Calculated properties

orthorhombic BaNa₂O₇V₂ [Cmcm] by PBE+U → volume 12 Å³/atom
hexagonal MgS [P6₃mc], -1.5% uniaxial strain parallel to [1-100] by DFT (PBE) → volume 23 Å³/atom; vs experiment: unstrained MgS (Fm-3m): volume 17.61 Å³/atom (diffraction)
MgMnSSe [Pmm2] by DFT-LDA (remark: not the ground state) → volume 23 Å³/atom
vacancy-ordered double perovskite Br₆Cs₂Pt [Fm-3m] by DFT (PBEsol) → volume 33 Å³/atom
monoclinic C₃Ge₃Si₅Ta [Cm] by DFT (PBEsol) → volume 15 Å³/atom
monoclinic ordered W₀.₇₅Mo₀.₂₅S₁.₂₅Se₀.₇₅ [Pm], under an applied pressure of 2 GPa by rev-vdW-DF2 → volume 18 Å³/atom
ScCu3In2O6 [C2/m], +0.8% biaxial strain in the (001) plane by PET-OMat-S (machine-learned potential) → volume 14 Å³/atom
hexagonal O₂Sn [P6₂22] by r²SCAN+D3(BJ) → volume 23 Å³/atom; vs experiment: O2Sn (P42/mnm): volume 11.92 Å³/atom (diffraction)
monoclinic ordered Sn₀.₅Ge₀.₅ [C2/m], biaxial ε_∥ = +2.25%, (001) plane by DFT (PBEsol) → volume 23 Å³/atom
Nb2TaGeO8 [Pmm2], at 2 GPa by PET-MAD-S 1.6 (machine-learned potential) → volume 11 Å³/atom
CuPt-ordered GaP₀.₅As₀.₅ by DFT (PBEsol) → volume 21 Å³/atom
cubic AlCr₄CuS₈ [F-43m] by DFT (PBE) → volume 18 Å³/atom
wurtzite InP [P6₃mc] by DFT (PBE) → volume 26 Å³/atom; vs experiment: InP (F-43m): volume 25.41 Å³/atom (diffraction)
fluorite-type CoSi2 [Fm-3m], +1% biaxial strain in the (001) plane by DFT (PBEsol) → volume 13 Å³/atom; vs experiment: unstrained CoSi2 (Fm-3m): volume 12.87 Å³/atom (diffraction)
hexagonal AlB₃N₄ [P-6m2], under an applied pressure of 6 GPa by rev-vdW-DF2 → volume 9 Å³/atom
trigonal ordered In₀.₅Al₀.₅N [P3m1] by revPBE → volume 14 Å³/atom
orthorhombic tridymite (O₂Si) [C222₁] by PET-OMAD-S (machine-learned potential) → volume 15 Å³/atom; vs experiment: volume 15.08 Å³/atom (diffraction)
monoclinic ordered Sn₀.₅Si₀.₅O₂ [P2], +2% uniaxial strain parallel to [010] by r2SCAN meta-GGA → volume 14 Å³/atom
tetragonal Hf₂N [P4₂/mnm], under an applied pressure of 16 GPa by MACE-MPA-0 (machine-learned potential) → volume 15 Å³/atom
cubic AgCdMg₂ [Fm-3m], under an applied pressure of 2 GPa by PET-MAD-S 1.6 (machine-learned potential) → volume 18 Å³/atom
monoclinic MgTe₃Zn₂ [Cm], +1% uniaxial strain parallel to [100] by PET-MAD-S 1.6 (machine-learned potential) → volume 30 Å³/atom
monoclinic Cl₂Fe [C2/m] by rev-vdW-DF2 (remark: not the ground state) → volume 21 Å³/atom; vs experiment: Cl2Fe (R-3m): volume 21.91 Å³/atom (diffraction)
cubic CsI [Fm-3m], biaxial ε_∥ = -1.5%, (001) plane by DFT (PBEsol) → volume 54 Å³/atom; vs experiment: unstrained CsI (Pm-3m): volume 47.62 Å³/atom (diffraction)
SnSiSe4 [F-43m] by r2SCAN meta-GGA → volume 60 Å³/atom